Simulation summary

compound; space group; case; experimental value; theory; remark; result
Cr3Si-type trimolybdenum silicide; -; -1.5% biaxial strain in the (001) plane; -; GGA-PBEsol; doubtful; D(E) averaged from about 0.2 eV below to about 0.2 eV above EF 0.486 states/eV per atom
trigonal Ta₂Os; P3̄m1, trigonal; -; -; DFT-LDA; -; "D(E) averaged from about 0.2 eV below to about 0.2 eV above EF 0.638 states/eV per atom; mean magnitude of the group velocity on the Fermi surface 5.324 10⁵ m/s"
tetragonal CaLiGa₃; I4̄m2, tetragonal; -; -; r²SCAN; -; D(E) averaged from about 0.2 eV below to about 0.2 eV above EF 0.327 states/eV per atom
tetragonal Sr₂Pd₃ZnGa₄; P4̄m2, tetragonal; on the lattice of Sr2Au3ZnGa4; -; HSE; -; D(E) averaged from about 0.2 eV below to about 0.2 eV above EF 0.473 states/eV per atom
trigonal Ti₆Y₂N; P3̄m1, trigonal; on the lattice of Ti6In2N; -; HSE03; doubtful: the average over energy may be far from the value at the Fermi level itself, and can even change the other way; D(E) averaged from about 0.2 eV below to about 0.2 eV above EF 0.734 states/eV per atom
α-molybdenum monoboride; -; +1% uniaxial strain along [001]; -; r2SCAN+rVV10+SOC; -; D(E) averaged from about 0.2 eV below to about 0.2 eV above EF 0.316 states/eV per atom
tetragonal Ta₅Mn₄Ni; P4/mmm, tetragonal; -; -; GGA-PBEsol; -; D(E) averaged from about 0.2 eV below to about 0.2 eV above EF 0.579 states/eV per atom
monoclinic HfNb₃Si₂Ge₂; Pm, monoclinic; +3.6% shear strain between [001] and [010]; -; GGA-PBEsol; -; "D(E) averaged from about 0.2 eV below to about 0.2 eV above EF 0.562 states/eV per atom; E_strained − E_unstrained 8.653 meV atom⁻¹; shear stress component 4.804 GPa"
HfTaSnSe6; Cm; at 3 GPa; -; rev-vdW-DF2; -; D(E) averaged from about 0.2 eV below to about 0.2 eV above EF 0.254 states/eV per atom
monoclinic Pb₃Se₄; C2/m, monoclinic; -; -; r2SCAN+D3(BJ); -; D(E) averaged from about 0.2 eV below to about 0.2 eV above EF 0.514 states/eV per atom
hexagonal iron monoxide; P6₃mc, hexagonal; on the lattice of CoO; FeO (Fm-3m): ordered moment 4.03 μB (for Fe, for the composition Fe₀.₉₉O, at 8 K, by neutron diffraction, on a powder); AM05; -; "D(E) averaged from about 0.2 eV below to about 0.2 eV above EF 1.214 states/eV per atom; mean magnitude of the group velocity on the Fermi surface 1.792 10⁵ m/s; spin polarization ratio near the Fermi energy -25.56 %; largest single-site spin moment (m_max) 2.534 μB"
tetragonal La₃SnN₂; I4/mmm, tetragonal; -; -; HSE12s; -; D(E) averaged from about 0.2 eV below to about 0.2 eV above EF 0.372 states/eV per atom
trigonal RaHg₂P₂; P3̄m1, trigonal; -; -; GGA-PBEsol; -; D(E) averaged from about 0.2 eV below to about 0.2 eV above EF 0.071 states/eV per atom
Li3MgIn4; P-4m2; -; -; GGA-PBEsol; -; D(E) averaged from about 0.2 eV below to about 0.2 eV above EF 0.373 states/eV per atom
rhombohedral Sc₄PdNi₃; R3̄m, rhombohedral; -1% biaxial strain in the (0001) plane; -; SOGGA; -; "D(E) averaged from about 0.2 eV below to about 0.2 eV above EF 0.670 states/eV per atom; E_strained − E_unstrained 2.119 meV atom⁻¹; mean in-plane stress σ∥ (positive = tensile) -2.100 GPa"
trigonal ScAlSi₂; P3̄m1, trigonal; -; -; r2SCAN+SOC; -; D(E) averaged from about 0.2 eV below to about 0.2 eV above EF 0.258 states/eV per atom
trigonal NbZrSTe₃; P3m1, trigonal; -; -; r2SCAN+rVV10; -; D(E) averaged from about 0.2 eV below to about 0.2 eV above EF 0.694 states/eV per atom
L12 PdCu₃; Pm3̄m, cubic; +2% uniaxial strain along [001]; -; vdW-DF; -; "D(E) averaged from about 0.2 eV below to about 0.2 eV above EF 0.350 states/eV per atom; mean magnitude of the group velocity on the Fermi surface 7.539 10⁵ m/s"
hexagonal Y₃PdNiCuIn₃; P6̄, hexagonal; -; -; WC; -; D(E) averaged from about 0.2 eV below to about 0.2 eV above EF 0.745 states/eV per atom
orthorhombic Mn₄NbPtC₂; Immm, orthorhombic; -; -; r²SCAN; -; "D(E) averaged from about 0.2 eV below to about 0.2 eV above EF 0.612 states/eV per atom; spin polarization ratio near the Fermi energy -14.76 %; largest single-site spin moment (m_max) 1.541 μB"
hexagonal Ti₃Co₃GeSi₂; P6̄, hexagonal; -1.5% uniaxial strain along [0001]; -; DFT-LDA; -; D(E) averaged from about 0.2 eV below to about 0.2 eV above EF 0.855 states/eV per atom
Cr2Ni2C; R-3m; on the lattice of Cr2Rh2C; -; vdW-DF2; -; "D(E) averaged from about 0.2 eV below to about 0.2 eV above EF 1.489 states/eV per atom; spin polarization ratio near the Fermi energy -15.42 %; largest single-site spin moment (m_max) 0.418 μB"
trigonal Ge₂Ga₂S₅; P3̄m1, trigonal; -1.2% biaxial strain in the (0001) plane; -; TASK; -; D(E) averaged from about 0.2 eV below to about 0.2 eV above EF 0.099 states/eV per atom
hexagonal HgGaSSe; P6₃mc, hexagonal; -; -; r2SCAN+D3(BJ); -; D(E) averaged from about 0.2 eV below to about 0.2 eV above EF 0.382 states/eV per atom
tetragonal HfPd₂In; P4/mmm, tetragonal; +1.6% biaxial strain in the (001) plane; -; r²SCAN; -; "D(E) averaged from about 0.2 eV below to about 0.2 eV above EF 0.502 states/eV per atom; mean magnitude of the group velocity on the Fermi surface 4.032 10⁵ m/s; E_strained − E_unstrained 5.743 meV atom⁻¹; mean in-plane stress σ∥ (positive = tensile) 3.090 GPa"
tetragonal Zr₄RuPd; P4/mmm, tetragonal; -; -; r²SCAN; -; D(E) averaged from about 0.2 eV below to about 0.2 eV above EF 0.765 states/eV per atom
tetragonal Sc₂Ti₂MoAl₃; I4̄m2, tetragonal; -; -; r2SCAN+rVV10; -; D(E) averaged from about 0.2 eV below to about 0.2 eV above EF 0.572 states/eV per atom
tetragonal Hf₂Ti₂IrCu; P4/mmm, tetragonal; -; -; WC; -; D(E) averaged from about 0.2 eV below to about 0.2 eV above EF 0.486 states/eV per atom
CuHgF5; C2/m; -; -; GGA-PBEsol; -; "D(E) averaged from about 0.2 eV below to about 0.2 eV above EF 0.254 states/eV per atom; spin polarization ratio near the Fermi energy 27.79 %; largest single-site spin moment (m_max) 0.605 μB"
tetragonal VCuZn₂; P4/mmm, tetragonal; -; -; GGA-PBEsol; not the ground state; "D(E) averaged from about 0.2 eV below to about 0.2 eV above EF 0.814 states/eV per atom; mean magnitude of the group velocity on the Fermi surface 2.977 10⁵ m/s; spin polarization ratio near the Fermi energy -30.30 %; G_Hill 61.10 GPa; E_Hill 158.5 GPa; elastic stiffness coefficient c11 175.5 GPa"
hexagonal CrCo; P6̄m2, hexagonal; -; -; DFT-LDA; -; "D(E) averaged from about 0.2 eV below to about 0.2 eV above EF 1.181 states/eV per atom; mean magnitude of the group velocity on the Fermi surface 3.162 10⁵ m/s; structural energy difference relative to the P4/mmm form 72.86 meV atom⁻¹"
Mo2NiPt; Pmm2; -; -; HSE; -; "D(E) averaged from about 0.2 eV below to about 0.2 eV above EF 0.511 states/eV per atom; mean magnitude of the group velocity on the Fermi surface 5.005 10⁵ m/s"